Within LAK, Sn3CaBa2O9 (Amm2, no. 38) (remark: doubtful) is found to have a hole effective mass mh* harmonically averaged over directions of 1.106 m_e.
Within PBE, ordered Mg0.25Zn0.75O (Cm, no. 8) (under biaxial strain of -3% in the (100) plane) is found to have a longest center-to-vertex distance in the O coordination polyhedron of 1.994 Å and a perpendicular strain ε⊥ along the (100) normal of 2.706 %.
CrB-type HfAl (Cmcm) was studied in PBE, where its formation energy equals -0.42 eV atom⁻¹. In the lab, it shows a formation enthalpy of -79.79 kJ/mol (direct synthesis calorimetry).
GaIn3O6 (R3) was studied in GW (G₀W₀@PBE), where its calculated direct band gap equals 2.696 eV.
Within PBEsol, wurtzite CdTe (P63mc, no. 186) (relaxed from Cmc2_1) is found to have a Debye temperature from elastic constants of 158.8 K. In experiments on CdTe (F-43m), the Debye temperature is 162 K.
laurionite (HPbOCl) ([001], [010] shear strain component = +6.75%) was studied in rev-vdW-DF2, where its effective mass of electrons equals 0.85 m_e.
1T-HfSe2 (P-3m1) (+3% biaxial strain in the (0001) plane, other dimensions held) was studied in PBE+D3(BJ), where its effective mass of electrons equals 0.53 m_e.
W3N8 (Cmmm, no. 65) (under biaxial strain of -0.5% in the (100) plane) was studied in PBE, where its unit-cell parameter a equals 6.685 Å, its b equals 10.36 Å, its lattice constant c equals 3.883 Å, its theoretical density equals 8.197 g/cc, its mean NN distance equals 1.961 Å and its shortest W nearest-neighbour distance equals 1.942 Å.
HgMn3S3Se (Pm, no. 6) was studied in PBEsol, where its max. atomic spin moment ms equals 4.334 μB.
Within PBEsol, TiGeO4 (Cmmm) (at 5 GPa) is found to have a unit-cell parameter a of 6.348 Å, a b of 6.375 Å, a lattice constant c of 2.882 Å, a theoretical density of 5.254 g/cc and a mean NN distance of 1.899 Å.
Within PBEsol, Ni20B6Sn3 (Fm-3m, no. 225) (+3% axial strain in the [111] direction) (remark: doubtful) is found to have a total energy per atom referenced to zero strain of 6.181 meV atom⁻¹ and a σ_uniaxial (tensile > 0) of 6.389 GPa.
Within GFN1-xTB (tight binding), NbWS3Se (Cm, no. 8) is found to have a frequency of the lowest Γ-point optical mode (negative values denote imaginary frequencies) of 22.59 cm^-1.